Simulation summary

PBEsol run on HfZr4O10 (space group R-3m), at 5 GPa finished: average electron effective mass = 0.79 mₑ
r2SCAN run on LiCa₃MgB₃N₆ (space group R-3m, #166), biaxial ε∥ = +3.6%, (0001) plane finished: volume per atom = 13 Å3/atom
PET-OMAD-S (machine-learned potential) run on ordered Mg₀.₅Zn₀.₅O (space group P-4m2, #115) finished: c44 = 65.12 GPa, Poisson's ratio (Voigt–Reuss–Hill average) = 0.353, polycrystalline longitudinal sound velocity = 6.588 km/s, transverse acoustic velocity vT in polycrystalline form = 3.138 km/s, elastic-constant Debye temperature TD = 460.7 K
PBE run on ordered Sn₀.₂₅Si₀.₂₅Ge₀.₅ (space group C2/m, #12), biaxial ε∥ = -1%, (001) plane finished: strain energy = 2.095 meV/atom, mean in-plane stress (negative in compression) = -1.264 GPa
HSE06 run on SrSc₂TiO₆ (space group R32, #155), cell parameters taken from BaSc₂TiO₆ finished: computed band gap = 3.5 eV
PBEsol run on ordered CdS₀.₅Se₀.₅, sheet (remark: doubtful) finished: IP = 4.9 eV
CHGNet 0.3.0 (machine-learned potential) run on Ni (space group Fm-3m), +2.4% biaxial strain in the (111) plane, other dimensions held finished: strain energy = 17.17 meV/atom, mean in-plane stress (negative in compression) = 9.478 GPa
PBEsol run on MnSe (space group P6₃/mmc, #194), ε = +1% along [0001], all other strain components zero finished: average nearest-neighbor distance = 2.616 angstrom, shortest Se–neighbor distance in the first coordination shell = 2.616 angstrom, largest Se–ligand distance in the first coordination shell = 2.616 angstrom
PBEsol run on Rb₅CuSe₃ (space group P-62m, #189), biaxial ε∥ = +1%, (11-20) plane (remark: doubtful) finished: hole effective mass (harmonic mean over directions) = 2.695 mₑ
LDA run on MnNiAl₂ (space group P4/mmm, #123) finished: mass density = 5.912 g/cm³, average nearest-neighbor distance = 2.470 angstrom, unit cell dimension a = 2.767 angstrom, c-axis lattice parameter = 6.150 angstrom, mean distance between the aluminum site and the 12 closest atoms = 2.581 angstrom
MACE-MPA-0 (machine-learned potential) run on ordered In₀.₅Ga₀.₂₅Al₀.₂₅N (space group P-42m, #111) finished: c44 = 85.03 GPa, Poisson's ratio (Voigt–Reuss–Hill average) = 0.293, hardness (Vickers, empirical estimate) = 9.547 GPa, polycrystalline longitudinal sound velocity = 6.021 km/s, transverse acoustic velocity vT in polycrystalline form = 3.257 km/s, elastic-constant Debye temperature TD = 456.6 K
PET-OMat-S (machine-learned potential) run on GeWO₅ (space group Pmc2₁, #26) (remark: without LO-TO splitting) finished: ω_max(Γ) = 941 cm-1
HSE03 run on Cs4GaPCl12 (space group R-3m) finished: computed band gap = 1.7 eV
PET-MAD-S 1.6 (machine-learned potential) run on Ti₈C₅ (space group R-3m, #166), biaxial ε∥ = -1.5%, (0001) plane finished: volume per atom = 12 Å3/atom
PBE run on Mg5Hg3 (space group P63/mcm), +3% shear strain between [1-100] and [11-20] finished: shearing stress (τ) = 0.754 GPa
optB88-vdW run on NaAu₃S₂ (space group C2/m, #12) (remark: doubtful: it includes the strain energy of another functional's geometry) finished: E_f = -0.3 eV per atom
PBE run on zinc blende InSb (space group F-43m, #216) finished: computed band gap = 0.0 eV [lab value: band gap = 0.17 eV (ZnS type, 298 K)]
PBE run on TiNb2N3 (space group P4/mmm) finished: near-Fermi-level density of states (DOS, window half-width ≈ 0.4 eV) = 0.481 states/eV per atom
rigid-ion Morse (force field) run on Li₂NiZrO₄ (space group C2/m, #12), ε = -2.4% along [010], all other strain components zero finished: strain energy = 5.617 meV/atom, uniaxial stress σ (positive in tension) = -7.512 GPa
PBE run on TiV₂TaO₈ (space group Pm, #6), cell parameters taken from TiNb₂TaO₈ finished: near-Fermi-level density of states (DOS, window half-width ≈ 0.4 eV) = 0.311 states/eV per atom, spin polarisation in the vicinity of the Fermi level = 99.05 %, largest local magnetic moment (spin contribution) = 1.448 μB
LAK run on CrFePtNi (space group P4mm, #99) finished: near-Fermi-level density of states (DOS, window half-width ≈ 0.2 eV) = 0.707 states/eV per atom, Fermi-surface average of vF = 3.466 10⁵ m/s, spin polarisation in the vicinity of the Fermi level = 2.37 %, largest local magnetic moment (spin contribution) = 3.201 μB
PET-MAD-S 1.6 (machine-learned potential) run on TiRuCN (space group Cm) finished: Voigt–Reuss–Hill shear modulus = 105.5 GPa, aggregate Young's modulus Y (VRH) = 273.3 GPa, Poisson's ratio (Voigt–Reuss–Hill average) = 0.296, polycrystalline longitudinal sound velocity = 7.081 km/s, transverse acoustic velocity vT in polycrystalline form = 3.815 km/s, elastic-constant Debye temperature TD = 588.1 K
PBEsol run on Sc6NiTe2 (space group P-62m), -2.4% uniaxial strain along [11-20] finished: near-Fermi-level density of states (DOS, window half-width ≈ 0.2 eV) = 1.179 states/eV per atom, strain energy = 2.143 meV/atom, uniaxial stress σ (positive in tension) = -1.955 GPa
PBE run on KScSn₂O₆ (space group P4/mmm, #123) finished: E_f = -1.8 eV per atom
vdW-DF-C09 run on rhombohedral CrBr₃, biaxial ε∥ = -1%, (0001) plane finished: hole effective mass (harmonic mean over directions) = 2.716 mₑ, largest local magnetic moment (spin contribution) = 3.056 μB [lab value: unstrained CrBr3 (rhombohedral BiI3 type, R-3): ordered moment = 2.83 μB (for Cr, polarized neutron diffraction)]
SevenNet-l3i5 (machine-learned potential) run on Sr₂CdReO₆ (space group Fm-3m, #225) finished: lowest q = 0 optical phonon frequency ν_opt (minus sign if imaginary) = -173.8 cm-1
GFN1-xTB (tight binding) run on B₂NP (space group P3m1, #156), under uniaxial strain of +3% in the [0001] direction finished: strain energy = 14.14 meV/atom, uniaxial stress σ (positive in tension) = 16.44 GPa
PBE run on ordered Zr₀.₄Ti₀.₆N (space group R-3m, #166) finished: unit cell dimension a = 3.114 angstrom, c-axis lattice parameter = 37.96 angstrom, mass density = 6.189 g/cm³, average nearest-neighbor distance = 2.179 angstrom, shortest Ti–neighbor distance in the first coordination shell = 2.156 angstrom, largest Ti–ligand distance in the first coordination shell = 2.163 angstrom
SevenNet-0 (machine-learned potential) run on CdSrNF (space group R3m) (remark: doubtful: it relaxed to a cell whose proportions differ from the given one's by over 8%) finished: Voigt–Reuss–Hill shear modulus = 13.54 GPa, aggregate Young's modulus Y (VRH) = 35.77 GPa, c11 = 100.3 GPa, c12 = 36.38 GPa, c13 = 12.34 GPa, c33 = 32.24 GPa
PBE+D3(BJ) run on Ge (space group R-3, #148), pressurized to 8 GPa finished: near-Fermi-level density of states (DOS, window half-width ≈ 0.2 eV) = 0.122 states/eV per atom, relative enthalpy ΔH (vs. diamond structure) = -8.540 meV/atom
PBE run on Sr2PbSnO6 (space group I4/m), at 6 GPa (remark: doubtful) finished: hole effective mass (harmonic mean over directions) = 1.289 mₑ
PBE run on Ni₃ZnO₄ (space group Pm-3n, #223) finished: near-Fermi-level density of states (DOS, window half-width ≈ 0.4 eV) = 0.352 states/eV per atom, Voigt–Reuss–Hill shear modulus = 61.55 GPa, aggregate Young's modulus Y (VRH) = 167.2 GPa, c11 = 339.1 GPa, c12 = 126.3 GPa, c44 = 41.96 GPa